## Y4Mg3Co2 (space group P2/m)
r²SCAN results
highest magnetic moment on any atom: 1.30 Bohr magnetons
μ_0M_s: 0.00 T
absolute DOS spin polarization at EF: 0.0 %
energy change from FM to the most stable non-FM ordering: -3 meV per magnetic atom

## NaCoO2 (space group I-42d)
r2SCAN+U results
highest magnetic moment on any atom: 2.75 Bohr magnetons
μ_0M_s: 0.00 T
energy change from FM to the most stable non-FM ordering: -181 meV per magnetic atom

## MgFeMo2O8 (space group P2)
r2SCAN+U results
highest magnetic moment on any atom: 3.41 Bohr magnetons
μ_0M_s: 0.00 T
energy change from FM to the most stable non-FM ordering: -2.8 meV per magnetic atom

## LiTiAl2 (space group I4/mmm)
r²SCAN results
highest magnetic moment on any atom: 0.86 Bohr magnetons
μ_0M_s: 0.00 T
absolute DOS spin polarization at EF: 0.0 %
energy change from FM to the most stable non-FM ordering: -39.2 meV per magnetic atom

## VCl2 (space group Pnnm)
r2SCAN+rVV10 results
highest magnetic moment on any atom: 2.43 Bohr magnetons
μ_0M_s: 0.00 T
energy change from FM to the most stable non-FM ordering: -27 meV per magnetic atom

## GdB3O6 (space group P21)
r²SCAN results
remark: the magnetic order is undecided
highest magnetic moment on any atom: 6.88 Bohr magnetons
μ_0M_s: 0.96 T
energy change from FM to the most stable non-FM ordering: 0.0 meV per magnetic atom

## TiTeBr (space group Pm)
r²SCAN results
highest magnetic moment on any atom: 0.94 Bohr magnetons
μ_0M_s: 0.14 T

## LiMn2AsTe (space group P4/nmm)
r2SCAN+rVV10 results
highest magnetic moment on any atom: 4.05 Bohr magnetons
μ_0M_s: 0.00 T
energy change from FM to the most stable non-FM ordering: -404.2 meV per magnetic atom

## Ag2FeO3 (space group C2)
r²SCAN results
highest magnetic moment on any atom: 3.80 Bohr magnetons
μ_0M_s: 0.61 T
absolute DOS spin polarization at EF: 45 %

## Ba2ZnAlSi2 (space group Pmm2)
r²SCAN results
highest magnetic moment on any atom: 0.08 Bohr magnetons
μ_0M_s: 0.05 T
absolute DOS spin polarization at EF: 14 %
energy change from FM to the most stable non-FM ordering: 3 meV per magnetic atom

## Fe2CoGe (space group P4/nmm)
r²SCAN results
highest magnetic moment on any atom: 2.84 Bohr magnetons
μ_0M_s: 1.54 T
absolute DOS spin polarization at EF: 31 %
energy change from FM to the most stable non-FM ordering: 110 meV per magnetic atom
experiment: Fe2CoGe (F-43m): saturation moment per atom = 1.35 μB (polycrystal, 5 K, SQUID magnetometry at 5 T)

## LiHfTiO4 (space group Imma)
r²SCAN results
highest magnetic moment on any atom: 0.59 Bohr magnetons
μ_0M_s: 0.00 T
energy change from FM to the most stable non-FM ordering: -26 meV per magnetic atom

## ThCoSi (space group I41md)
r²SCAN results
highest magnetic moment on any atom: 0.77 Bohr magnetons
μ_0M_s: 0.15 T
absolute DOS spin polarization at EF: 1 %
energy change from FM to the most stable non-FM ordering: 10 meV per magnetic atom

## FeAl3O6 (space group Pna21)
r2SCAN+U results
highest magnetic moment on any atom: 3.71 Bohr magnetons
μ_0M_s: 0.00 T
energy change from FM to the most stable non-FM ordering: -148 meV per magnetic atom

## YHg2 (space group P6/mmm)
r²SCAN results
highest magnetic moment on any atom: 0.14 Bohr magnetons
μ_0M_s: 0.04 T
absolute DOS spin polarization at EF: 31 %
energy change from FM to the most stable non-FM ordering: 11 meV per magnetic atom

## CrB2O3F2 (space group Cm)
r2SCAN+rVV10 results
highest magnetic moment on any atom: 3.08 Bohr magnetons
μ_0M_s: 0.00 T
energy change from FM to the most stable non-FM ordering: -2 meV per magnetic atom

## MnCo2Te (space group Fm-3m)
r²SCAN results
highest magnetic moment on any atom: 3.79 Bohr magnetons
μ_0M_s: 1.43 T
absolute DOS spin polarization at EF: 40 %
energy change from FM to the most stable non-FM ordering: 192 meV per magnetic atom

## NaSrFe2O6 (space group Fm-3m)
r²SCAN results
highest magnetic moment on any atom: 2.94 Bohr magnetons
μ_0M_s: 0.86 T
absolute DOS spin polarization at EF: 47 %
energy change from FM to the most stable non-FM ordering: 64.5 meV per magnetic atom

## RbFe2P2 (space group I4/mmm)
r2SCAN+rVV10 results
highest magnetic moment on any atom: 2.44 Bohr magnetons
μ_0M_s: 0.00 T
absolute DOS spin polarization at EF: 0.0 %
energy change from FM to the most stable non-FM ordering: -211 meV per magnetic atom

## Fe5Te2O12 (space group P-1)
r2SCAN+U results
highest magnetic moment on any atom: 3.89 Bohr magnetons
μ_0M_s: 0.11 T
energy change from FM to the most stable non-FM ordering: -31 meV per magnetic atom

## Rb2PtCl5 (space group P4/mmm)
HSEsol results
highest magnetic moment on any atom: 0.26 Bohr magnetons
μ_0M_s: 0.02 T

## NaFeCl4 (space group P212121)
r2SCAN+rVV10 results
highest magnetic moment on any atom: 3.79 Bohr magnetons
μ_0M_s: 0.00 T
energy change from FM to the most stable non-FM ordering: -5 meV per magnetic atom

## K2CuFeF6 (space group Fm-3m)
r²SCAN results
highest magnetic moment on any atom: 3.87 Bohr magnetons
μ_0M_s: 0.00 T
absolute DOS spin polarization at EF: 0.0 %
energy change from FM to the most stable non-FM ordering: -10 meV per magnetic atom

## Mn3Br5 (space group Pm)
PBE+U results
remark: the magnetic order is undecided
highest magnetic moment on any atom: 4.62 Bohr magnetons
μ_0M_s: 0.24 T
energy change from FM to the most stable non-FM ordering: -79 meV per magnetic atom

## Rb3Mo2Cl9 (space group R3m)
r²SCAN results
highest magnetic moment on any atom: 1.97 Bohr magnetons
μ_0M_s: 0.18 T

## Na2WTcO6 (space group R3)
r²SCAN results
highest magnetic moment on any atom: 1.67 Bohr magnetons
μ_0M_s: 0.00 T
energy change from FM to the most stable non-FM ordering: -4 meV per magnetic atom

## K3NiOTe (space group P21)
r²SCAN results
highest magnetic moment on any atom: 0.77 Bohr magnetons
μ_0M_s: 0.00 T
energy change from FM to the most stable non-FM ordering: -8.1 meV per magnetic atom

## FeVO(PO4) (space group C2/c)
r2SCAN+U results
highest magnetic moment on any atom: 3.56 Bohr magnetons
μ_0M_s: 0.26 T

## V2SnC MAX phase (space group P63/mmc)
r²SCAN results
highest magnetic moment on any atom: 0.29 Bohr magnetons
μ_0M_s: 0.00 T
absolute DOS spin polarization at EF: 0.0 %
energy change from FM to the most stable non-FM ordering: -1 meV per magnetic atom

## ZrTiGa (space group I4/mmm)
r²SCAN results
highest magnetic moment on any atom: 0.78 Bohr magnetons
μ_0M_s: 0.23 T
absolute DOS spin polarization at EF: 6 %
energy change from FM to the most stable non-FM ordering: 21 meV per magnetic atom

## Ba3Gd2WO9 (space group P-3m1)
r2SCAN+U results
remark: the magnetic order is undecided
highest magnetic moment on any atom: 6.80 Bohr magnetons
μ_0M_s: 0.68 T
energy change from FM to the most stable non-FM ordering: 0.0 meV per magnetic atom

## Ti3MnRh2Si3 (space group Amm2)
r²SCAN results
highest magnetic moment on any atom: 2.54 Bohr magnetons
μ_0M_s: 0.11 T
absolute DOS spin polarization at EF: 0.0 %
energy change from FM to the most stable non-FM ordering: 13 meV per magnetic atom